First-principles data

crystal, space group, system, theory, remark, result, experimental value
AlGa3In8P12, P1, -, HSE06@PBE, -, calculated band gap Eg 1.7 eV, -
Mn, Fm-3m, -, PET-OMat-S (machine-learned potential), -, atomic volume 11 Å³ per atom, "Mn (I-43m): volume = 12.21 Å³/atom (298 K, diffraction)"
O4PY, -, "(100)-oriented film, approximately 10 Å thick, with Se on the outermost O sites", DFT (LDA), -, EA 2.9 eV, -
Hf2N5NbTi2, Cm, "neutral missing Ti atom (site 2 of 2), supercell of 30 atoms", DFT-PBE, -, density of states N(E) averaged over approximately EF ± 0.4 eV 0.327 states/eV per atom, -
SnSi3C4, P-43m, "neutral C vacancy, 32-atom cell", DFT-PBEsol, "doubtful: the moment doesn't fit the electron count, so bands are partly filled on this k-mesh", total magnetic moment per cell 1.469 μ_B; maximum site-projected spin moment 0.102 μ_B, -
TaW, Pm-3m, "(110)-oriented surface, 6.9 Å thick film", DFT-PBE, -, WF 4.8 eV, -
ullmannite (NiSSb), -, "(001)-oriented surface, 8.8 Å thick film", DFT-PBEsol, -, density of states N(E) averaged over approximately EF ± 0.2 eV 0.447 states/eV per atom, -
ordered SnPtS2Te1.5Se0.5, -, 2D sheet, DFT-PBEsol, doubtful, VBM depth below vacuum 4.7 eV, -
F2HNa, I4/mcm, "neutral missing Na atom, supercell of 32 atoms", RPBE, -, total magnetic moment per cell 1 μ_B; maximum site-projected spin moment 0.087 μ_B, -
Li2NbO6Sb, R-3, -, vdW-DF2, -, calculated widest band gap in the vicinity of the Fermi level 2.507 eV; calculated gap between the highest occupied and lowest unoccupied levels 2.507 eV, -
β-GaInO3, -, "(100)-oriented surface, 12.7 Å thick film", DFT-PBE, -, VBM depth below vacuum 6.7 eV, -
ordered Mg0.5Cd0.5SnO3, R3, "N dopant on an O site (4-fold site), 16.7% N-doped", DFT-PBEsol, -, a-axis lattice constant 5.456 Å; cell length c 14.53 Å; avg. dopant–NN distance (4 neighbors) 2.192 Å; atomic volume change ΔΩ/Ω0 1.986 %, -
B3P2Sb, P3m1, "(11-20)-oriented surface, 6.8 Å thick film", DFT (LDA), doubtful: it includes the strain energy of another functional's geometry, specific surface energy 1.6 J m-2, -
AgGaSeTe, P3m1, "(11-20)-oriented surface, 5.8 Å thick film", PBE+D3(BJ), -, EA 4.3 eV, -
3R-MoS2, R3m, "sheet, 3 layers", PBE+D3(BJ), doubtful, EA 4.4 eV, MoS2 (P63/mmc): electron affinity = 4 eV
HfZr2MoC4, Cm, -, PET-OMAD-S (machine-learned potential), -, atomic volume 12 Å³ per atom, -
β-NOTa, P21/c, "(001)-oriented surface, 7.7 Å thick film", PET-OMat-S (machine-learned potential), -, specific surface energy 1.7 J m-2, -
Ti2SiGe, P21/m, "neutral Ti vacancy (site 4 of 4), 32-atom cell", DFT-PBEsol, -, average outward breathing displacement of the defect's nearest neighbours -0.083 Å; maximum atomic displacement in the host lattice 0.160 Å, -
L12 Fe3Ge, -, "(111)-oriented surface, 4.2 Å thick film", DFT-r2SCAN, doubtful: it includes the strain energy of another functional's geometry, specific surface energy 1.7 J m-2, -
Al12Mo, Im-3, "(001)-oriented surface, 3.8 Å thick film", DFT-PBE, doubtful: it includes the strain energy of another functional's geometry, specific surface energy 1.2 J m-2, -
CMoW, P3m1, "(11-20)-oriented surface, 6.1 Å thick film", DFT-PBEsol, -, density of states N(E) averaged over approximately EF ± 0.2 eV 0.808 states/eV per atom, -
NTi, -, "S dopant on a N site, 1 of 16 replaced", DFT (LDA), -, density of states N(E) averaged over approximately EF ± 0.4 eV 0.427 states/eV per atom, -
TlGaTeS, R3m, "sheet, 4 layers", DFT (LDA), doubtful: it includes the strain energy of another functional's geometry, cleaving energy 0.2 J m-2, -
HfO2, -, "(100)-oriented film, approximately 12 Å thick, with Se on the outermost O sites", HSE06@PBE, -, calculated band gap Eg 1.3 eV, -
LaAgOS, P4/nmm, "(100) surface, 8.2 Å film", DFT-PBEsol, -, EA 2.5 eV, -
BiSb5Se3Te6, Cm, "sheet, 1 layer", DFT (LDA), -, EA 4.7 eV, -
ordered GeS0.5Te0.5, Cm, "(010)-oriented surface, 4.0 Å thick film", DFT (LDA), -, EA 4.1 eV, -
β-Ge3N4, -, "(0001)-oriented surface, 6.2 Å thick film", PET-OMat-S (machine-learned potential), -, specific surface energy 1.9 J m-2, -
ZrTi4N5, I4/m, -, DFT-PBEsol, -, a-axis lattice constant 6.775 Å; cell length c 4.292 Å, -
Pt2In3Ga, P-4m2, -, DFT-PBE, -, a-axis lattice constant 4.499 Å; cell length c 6.405 Å, -
ordered Sn0.5Ge2Si0.5N4, C2/m, "Ga dopant on a Ge site (4-fold site), 1 of 8 replaced", DFT-PBE, -, total magnetic moment per cell 0.937 μ_B; maximum site-projected spin moment 0.149 μ_B, -
ordered InP0.5Sb0.5, R3m, -, DFT-PBE, -, density of states N(E) averaged over approximately EF ± 0.2 eV 0.059 states/eV per atom, -